Q: What does DFT (r2SCAN) give for Y6AgSi2S14 in P1?
A: The E_form is -1.76 eV per atom.

Q: What does r2SCAN+rVV10 give for SnGe₂TeSe₂ in Cmc2₁?
A: The E_form is -0.18 eV per atom.

Q: What does r2SCAN+rVV10 give for β-glycine (C₂H₅O₂N)?
A: The E_form is -0.64 eV per atom.
As measured, C2H5O2N (P21) has a formation enthalpy of -528.1 kJ/mol (298.15 K, Active Thermochemical Tables evaluation).

Q: What does DFT (r2SCAN) give for IrSbAs in P2₁/c?
A: The E_form is -0.42 eV per atom.

Task: estimate the DFT (r2SCAN) result for SrRhZnGe2 in I-4m2.
Answer: E_form -0.55 eV per atom

Task: estimate the r2SCAN+U result for the chromium tin vanadium oxide CrSnVO₆ in P4₂nm.
Answer: E_form -2.14 eV per atom

Task: estimate the DFT (r2SCAN) result for the scandium manganese phosphide ScMn₃P₂ in C2/m.
Answer: E_form -0.79 eV per atom

Task: estimate the DFT (r2SCAN) result for the rubidium potassium osmium oxide RbK₃Os₂O₆ in P3̄.
Answer: E_form -1.43 eV per atom